Computed values

formula & space group & system & observed & theory & volume [Å³/atom] \\
\hline
Co4AlIn2Ge & Pmmm & - & - & r2SCAN+rVV10 & 13.3 \\
Ag7Cu & Fmmm & - & - & PET-OMAD-S (machine-learned potential) & 16.0 \\
ordered BeCd₀.₅Zn₀.₅Se₂ & P3m1 & - & - & r2SCAN+D3(BJ)-ATM & 21.0 \\
Al₂As₅Bi₂In₅ & R3m & - & - & r2SCAN meta-GGA & 29.5 \\
NbTi & Fd3̄m & - & - & HSE12s & 17.5 \\
K2Te5 & C2/m & - & - & PET-OMAD-S (machine-learned potential) & 35.7 \\
orthorhombic copper germanium selenide & - & -0.5% (001) biaxial strain & unstrained Cu2GeSe3 (Cc): volume 21.48 Å³/atom (293 K, diffraction) & BEEF-vdW & 22.9 \\
SSeZr & C2/m & - & - & r2SCAN+rVV10 & 25.1 \\
GePdS₄ & P2/m & - & - & optPBE-vdW & 20.7 \\
ZnHfO3 & R-3 & - & - & OFR2 & 11.4 \\
ordered Sc₀.₅Al₀.₅N & P3̄m1 & - & - & PET-OMAD-S (machine-learned potential) & 9.7 \\
As₄Au₂Ba₃Cd₂ & P3̄m1 & - & - & r2SCAN meta-GGA & 27.6 \\